First-principles data

We ran r2SCAN on Pb6SiO8 [F-43m] and found that its onset of strong absorption (10 per μm) is 3.429 eV, its reflectance at 589 nm is 16.43 %, its refractive index at 589 nm is 2.363, its extinction coefficient at 589 nm is 0.000, its refractive index at 193 nm is 1.596 and its extinction coefficient at 193 nm is 1.485.
We ran HSEsol on ordered Ge$_{0.7}$Si$_{0.3}$ [No. 160] and found that its volume is 21.5 Å³ per atom.
We ran OFR2 on InAlPSb [No. 8] and found that its energy of mixing from Al2PSb and In2PSb in the Cm structure is -4.852 meV/atom.
Measurements on GeS2 (P21/c) find a formation enthalpy of -125 kJ/mol (at 298 K, by fluorine bomb calorimetry). We ran r2SCAN on GeS$_2$ [No. 33] and found that its energy of formation is -0.40 eV per atom.
We ran HSE06 on In$_4$NAs$_3$ [No. 156] and found that its theoretical band gap is 0.00 eV.
We ran BEEF-vdW on Ag4AuSn [C2] (-1.2% uniaxial strain along [001]) and found that its volume is 19.5 Å³ per atom.
We ran r2SCAN on Au$_2$ThAg$_2$Se$_4$ [No. 12] and found that its density of states within about 0.2 eV of the Fermi level is 0.074 states/eV per atom.
We ran HSE06+BSE on alpha-AlAgO$_2$ (biaxially strained by +1.6% in the (0001) plane) and found that its binding energy of the lowest direct exciton is 0.440 eV, its energy of the lowest bright exciton is 3.903 eV and its refractive index at 589 nm with excitons is 2.465.